Calculations on Sr2IrCd (space group Cm, No. 8) with HISS yield an average volume per atom of 36.3 Å^3/atom. Calculations on Nb2MoRu (space group Fm-3m) with HSE06 hybrid DFT yield an average volume per atom of 16.0 Å^3/atom. Calculations on MgZn2SeTe2 (space group P3m1, No. 156) (uniaxial strain ∥ [0001]: +3.6%) with DFT-LDA yield an average volume per atom of 26.9 Å^3/atom. Calculations on HfZrCrMo3 (space group R3m, No. 160) with r2SCAN+rVV10 yield an average volume per atom of 17.1 Å^3/atom. With DFT-LDA, we obtain for NiCuSb2 (space group P-3m1, No. 164) an average volume per atom of 17.4 Å^3/atom. Measurements on it find a volume of 18.26 Å³/atom (diffraction). Calculations on SrSiF6 (space group R-3) with r2SCAN meta-GGA yield an average volume per atom of 13.7 Å^3/atom. With PET-OMat-S (machine-learned potential), we obtain for zinc-blende SiGe (space group F-43m, No. 216) (uniaxial strain ∥ [110]: +2.25%) an average volume per atom of 22.2 Å^3/atom. With SOGGA, we obtain for V3Mo3Al2C4 (space group P-3m1) an average volume per atom of 11.4 Å^3/atom. With SOGGA11, we obtain for YZrCu2Ge2 (space group P-6m2, No. 187) an average volume per atom of 19.1 Å^3/atom. With HSE06 hybrid DFT, we obtain for Ir2ZnAl (space group P4/mmm, No. 123) an average volume per atom of 13.4 Å^3/atom. With HSE06 hybrid DFT, we obtain for Pt3SiGe (space group Cmcm) an average volume per atom of 15.5 Å^3/atom. Calculations on Sc2SeP (space group R-3m) with r2SCAN meta-GGA yield an average volume per atom of 19.6 Å^3/atom. Calculations on Rh2PdZn3 (space group P4/mmm) with vdW-DF2 yield an average volume per atom of 15.3 Å^3/atom. Calculations on RuNi2Zn3 (space group P4/mmm, No. 123) with GGA-PBEsol yield an average volume per atom of 12.0 Å^3/atom. With PET-OMat-S (machine-learned potential), we obtain for V4InGeN2 (space group P-6m2, No. 187) an average volume per atom of 12.6 Å^3/atom. With GGA-PBEsol, we obtain for GaAl3NAs3 (space group P3m1, No. 156) an average volume per atom of 19.4 Å^3/atom. Calculations on Zr2Cu4SiGe3 (space group Amm2, No. 38) with r2SCAN meta-GGA yield an average volume per atom of 15.1 Å^3/atom. With r2SCAN meta-GGA, we obtain for Mn2InSn (space group P4/mmm, No. 123) (remark: not the ground state; doubtful) an average volume per atom of 19.3 Å^3/atom. With PET-MAD-S 1.6 (machine-learned potential), we obtain for orthorhombic LaInO3 (space group Pnma) an average volume per atom of 14.0 Å^3/atom. When it is measured, the volume is 13.97 Å³/atom (295 K, diffraction). With HSE06 hybrid DFT, we obtain for Cu2InGaSe4 (space group I-4) an average volume per atom of 23.4 Å^3/atom. Calculations on PtRh3 (space group Pm-3m, No. 221) with r2SCAN+SOC yield an average volume per atom of 14.2 Å^3/atom. With HISS+SOC, we obtain for BeAg2PbSe4 (space group I-4, No. 82) an average volume per atom of 24.9 Å^3/atom. With GGA-PBEsol, we obtain for Ba2Al (space group I4/mmm) an average volume per atom of 41.2 Å^3/atom. With HSE12+SOC, we obtain for Ti3MoN2 (space group Imma, No. 74) an average volume per atom of 11.9 Å^3/atom.